Simulation summary

When Hf4C3N in Cmmm (+3% uniaxial strain along [100]) is calculated with PET-OMAD-S (machine-learned potential), the volume is 12 Å³/atom. When Cs2TlMnCl6 in Fm-3m is calculated with vdW-DF-C09, the volume is 29 Å³/atom. We ran SevenNet-0+D3(BJ) (machine-learned potential) on tetragonal Al1 Ba2 O6 Ta1 in P4/mmm, no. 123 and found that its volume is 13 Å³/atom. We ran DFT-PBE on trigonal La1 O3 Y1 in P3m1, no. 156 ((11-20)-plane biaxial strain: -2.4%) and found that its volume is 15 Å³/atom. When tetragonal Mo1 O12 W3 in P4/mmm, no. 123 ((110)-plane biaxial strain: +1%) is calculated with PET-OMat-S (machine-learned potential), the volume is 14 Å³/atom. We ran PET-OMAD-S+D3(BJ) (machine-learned potential) on Sc2GaAlN4 in P3m1 (-1% biaxial strain in the (0001) plane) and found that its volume is 12 Å³/atom. When triclinic Ge1 O2 in P1, no. 1 is calculated with PW91, the volume is 19 Å³/atom. As measured, Ge1 O2 (P42/mnm) has a volume of 9.21 Å³/atom (diffraction). When monoclinic Mn1 P1 S3 in C2/m, no. 12 (uniaxial strain ε = -1.5% along [100]) is calculated with rev-vdW-DF2, the volume is 20 Å³/atom.